Computed values

compound  symmetry  case  method  result  observed
YMg2Si2  P4/mmm  -0.8% biaxial strain parallel to (001)  r²SCAN  lattice constant a 4.139 angstrom; length of lattice vector c 5.799 angstrom; calculated density 3.237 g/cm³; ⟨dNN⟩ 2.627 angstrom; shortest Y–X distance (X in the first shell) 3.141 angstrom; first-shell Y bond distance (max.) 3.141 angstrom  -
Al4GaPSb4  R3m  +3% biaxial strain parallel to (0001)  r²SCAN  lattice constant a 4.392 angstrom; length of lattice vector c 51.55 angstrom; calculated density 4.024 g/cm³; ⟨dNN⟩ 2.604 angstrom; shortest P–X distance (X in the first shell) 2.377 angstrom; first-shell P bond distance (max.) 2.610 angstrom  -
In2AgNiPd  P3m1  at 12 gigapascals  r²SCAN  lattice constant a 4.242 angstrom; length of lattice vector c 5.318 angstrom; calculated density 10.07 g/cm³; ⟨dNN⟩ 2.575 angstrom; shortest Ag–X distance (X in the first shell) 2.654 angstrom; first-shell Ag bond distance (max.) 2.904 angstrom  -
RhV  Cmmm  +4.5% biaxial strain parallel to (100)  r²SCAN  lattice constant a 5.522 angstrom; cell parameter along the b axis 6.993 angstrom; length of lattice vector c 2.913 angstrom; calculated density 9.083 g/cm³; ⟨dNN⟩ 2.491 angstrom; shortest V–X distance (X in the first shell) 2.323 angstrom  -
CdMgSSe  P3m1  -1% biaxial strain parallel to (0001)  r²SCAN  lattice constant a 4.131 angstrom; length of lattice vector c 6.875 angstrom; calculated density 4.048 g/cm³; ⟨dNN⟩ 2.521 angstrom; shortest Se–X distance (X in the first shell) 2.575 angstrom; first-shell Se bond distance (max.) 2.612 angstrom  -
B19 PtNb  -  -  r²SCAN  lattice constant a 4.624 angstrom; cell parameter along the b axis 2.789 angstrom; length of lattice vector c 5.032 angstrom; calculated density 14.74 g/cm³; ⟨dNN⟩ 2.789 angstrom; shortest Pt–X distance (X in the first shell) 2.789 angstrom  -
Cu2BeSiS4  I-42m  -  r²SCAN  lattice constant a 5.006 angstrom; length of lattice vector c 10.60 angstrom; calculated density 3.658 g/cm³; ⟨dNN⟩ 2.181 angstrom; shortest Si–X distance (X in the first shell) 2.158 angstrom; first-shell Si bond distance (max.) 2.158 angstrom  -
K3CsCl4  Cmmm  +4.5% biaxial strain parallel to (010)  HSE  lattice constant a 9.686 angstrom; cell parameter along the b axis 12.89 angstrom; length of lattice vector c 4.817 angstrom; calculated density 2.165 g/cm³; ⟨dNN⟩ 3.192 angstrom; shortest Cl–X distance (X in the first shell) 3.097 angstrom  -
La2O3  Pbcn  -  GGA-PBEsol  lattice constant a 8.842 angstrom; cell parameter along the b axis 6.144 angstrom; length of lattice vector c 6.184 angstrom; calculated density 6.441 g/cm³; ⟨dNN⟩ 2.370 angstrom; La–neighbour distance averaged over the 6 closest atoms 2.435 angstrom  La2O3 (hexagonal, P-3m1): density 6.48 g/cm³ (X-ray cell dimensions)
YVO4  I41/amd  -  r²SCAN  lattice constant a 7.131 angstrom; length of lattice vector c 6.296 angstrom; calculated density 4.229 g/cm³; ⟨dNN⟩ 1.810 angstrom; Y–neighbour distance averaged over the 8 closest atoms 2.370 angstrom  a = 7.118, c = 6.289 Å (zircon type, single crystal), density 4.22 g/cm³ (298 K)
Ca2MgF6  P-31m  uniaxially strained by -1.5% along [0001]  r²SCAN  lattice constant a 5.648 angstrom; length of lattice vector c 4.339 angstrom; calculated density 3.026 g/cm³; ⟨dNN⟩ 2.082 angstrom; shortest F–X distance (X in the first shell) 2.032 angstrom; first-shell F bond distance (max.) 2.254 angstrom  -
double perovskite NbScBa2O6  -  at 8 gigapascals  r²SCAN  lattice constant a 8.122 angstrom; calculated density 6.304 g/cm³; ⟨dNN⟩ 2.167 angstrom; shortest Sc–X distance (X in the first shell) 2.083 angstrom; first-shell Sc bond distance (max.) 2.083 angstrom; change in cell volume -4.399 %  NbScBa2O6 (Fm-3m) at ambient pressure: a = 8.234 Å (X-ray powder diffraction)